We ran r²SCAN on CuSe2Y [Pnma, no. 62] and found that its theoretical bandgap energy is 1.6 eV.

When In4S4TeSe [Imm2] is calculated with PET-OMAD-S (machine-learned potential), the Voigt–Reuss–Hill shear modulus is 10.55 GPa, the VRH Young's modulus is 26.55 GPa, the highest zone-center phonon frequency of the computed cell is 334.6 cm-1, the E_mix (ref. In2S2Te and In2S2Se, both I41md) is -0.160 meV/atom, the Poisson's ratio (Voigt–Reuss–Hill average) is 0.259 and the longitudinal sound velocity vl (polycrystalline) is 2.754 km s⁻¹.

When Al5As5GaN [P3m1, no. 156] is calculated with LDA, the volume is 20 Å³ per atom.

When Pb4SnSTe4 [R-3m] is calculated with PBEsol, the c33 is 68.10 GPa, the c44 is 47.09 GPa, the Poisson's ratio (Voigt–Reuss–Hill average) is 0.251, the longitudinal sound velocity vl (polycrystalline) is 3.292 km s⁻¹, the S-wave velocity of the polycrystalline material is 1.897 km s⁻¹ and the Debye temperature (elastic) is 199.1 K.

When C2Ga2HfSc3 [P3m1, no. 156] is calculated with LAK, the E_form is -0.7 eV/atom.

We ran PBEsol on cubic ReO3 [Pm-3m] (at 12 GPa) and found that its volume is 13 Å³ per atom. When ReO3 (Pm-3m) at ambient pressure is measured, the volume is 13.02 Å³/atom (diffraction).

We ran PBEsol on CoEuMoP2 [I-4m2, no. 119] (at the lattice parameters of EuFeCoP2) and found that its mean density of states in a window of roughly ±0.2 eV centred on EF is 1.156 states/eV per atom, its spin polarization near the Fermi level is 17.96 % and its largest single-site spin moment (m_max) is 6.628 Bohr magnetons.

We ran PBEsol on MgCaTe2 [P4/mmm] (remark: doubtful; without LO-TO splitting) and found that its maximum zone-center phonon frequency (no LO-TO splitting) is 200 cm-1.

We ran SCAN on AlH5Na2 [P4/mmm, no. 123] (remark: doubtful: it includes the strain energy of another functional's geometry) and found that its E_form is -0.2 eV/atom.

When GaAl4N5 [I4/m] (+1.5% uniaxial strain along [001]) is calculated with PBEsol, the volume is 9 Å³ per atom.

We ran MVS on Lu2N [R-3m, no. 166] and found that its theoretical bandgap energy is 0.0 eV.

We ran PET-OMat-S (machine-learned potential) on CsI6In2Y [R3, no. 146] and found that its Voigt–Reuss–Hill shear modulus is 2.00 GPa, its VRH Young's modulus is 5.59 GPa, its c11 is 11.33 GPa, its c12 is 9.20 GPa, its c13 is 7.03 GPa and its c33 is 11.27 GPa.

We ran PBEsol+SOC on YHfAl6 [P-6m2] and found that its theoretical bandgap energy is 0.0 eV.

When Pb2SnSTe2 [Imm2] is calculated with PET-OMAD-S (machine-learned potential), the volume is 30 Å³ per atom.

We ran PBEsol on Be2SSe [P-4m2] (+0.8% uniaxial strain along [110]) and found that its volume is 16 Å³ per atom.

We ran PBEsol on BiCsK2O4 [I-42m, no. 121] (pressure: 5 GPa) and found that its static dielectric constant ε0 is 9.

We ran PBEsol on AlCo3GaSr [P6_3/mmc, no. 194] and found that its bulk modulus K is 114 GPa.

We ran PBEsol on A15 SiW3 and found that its theoretical bandgap energy is 0.0 eV. As measured, it has a band gap of 0 eV (A15, a metal, no gap).

We ran OFR2 on Ag5Pt2 [C2/m, no. 12] and found that its mean density of states in a window of roughly ±0.2 eV centred on EF is 0.324 states/eV per atom.

We ran r²SCAN on ReRh2 [Immm, no. 71] and found that its ρ_calc is 15.58 g/cc, its mean nearest-neighbor separation is 2.668 Å, its lattice parameter a is 2.693 Å, its length of lattice vector b is 3.823 Å, its unit-cell parameter c is 8.115 Å and its average Re-site bond length (12 nearest neighbors) is 2.696 Å.

We ran r²SCAN on SSe2TeZn4 [I-42m, no. 121] and found that its E_form is -0.8 eV/atom.

We ran HSE06 on CdMgSe2 [Cm, no. 8] and found that its highest zone-center phonon frequency of the computed cell is 290.2 cm-1 and its E_mix (ref. CdSe and MgSe, both F-43m) is 1.329 meV/atom.

When Na3Sr3AsSb2 [P-62m] is calculated with HSE06, the theoretical bandgap energy is 1.6 eV.

When LiLu2O6Ru [P2_1/c, no. 14] (under uniaxial strain of -2.4% in the [010] direction) is calculated with HISS, the theoretical bandgap energy is 3.2 eV.